Simulation summary

We ran HSE06 on lithium metaborate (R32, No. 155) and found that its calculated Eg is 6.6 eV. Measurements on LiBO2 (P21/c) find an optical gap of 7.56 eV (vacuum-UV transmission cutoff).

When CsRbZrI6 (F-43m, No. 216) is calculated with HSE06, the calculated Eg is 2.6 eV.

When 2H-TaS2 (P63/mmc) is calculated with HSE06, the calculated Eg is 0.0 eV.

When Cs2Pt3Se4 (Fmmm, No. 69) is calculated with HSEsol, the calculated Eg is 2.2 eV.